1. BaVTeO6 (P-31c): HSE06 calculated minimum direct energy gap 3.19 eV, calculated band gap with SOC 3.17 eV
2. olivine-type Mg2SiS4: HSE06 calculated minimum direct energy gap 4.02 eV
3. NbLi5O5 (C2/m): HSE06 calculated minimum direct energy gap 4.77 eV
4. HfBaN2 (P4/nmm): HSE06 calculated minimum direct energy gap 2.32 eV, calculated band gap with SOC 2.21 eV [measured: smallest direct gap 2.18 eV (298 K, diffuse reflectance), band gap 2.17 eV (polycrystal, optical absorption edge)]
5. La5NaTe8 (I-4): r2SCAN calculated minimum direct energy gap 1.48 eV
6. Sr3SiO (Pnma): HSE06 calculated minimum direct energy gap 0.70 eV [measured: band gap 0.84 eV (powder, diffuse reflectance)]
7. W3As2O12 (P2_1/c): HSE06 calculated minimum direct energy gap 4.80 eV, calculated band gap with SOC 4.72 eV, mass density 5.86 g/cm^3, energy relative to the most stable decomposition products 126 meV per atom
8. perovskite HfSrS3 (Pnma): HSE06 calculated minimum direct energy gap 2.31 eV, calculated band gap with SOC 2.21 eV